First-principles data

When HfO2 (P21/c) is measured, the volume is 11.53 Å³/atom (diffraction).
Task: estimate the PBE result for monoclinic hafnium(IV) oxide.
Answer: volume 11.8 Å³/atom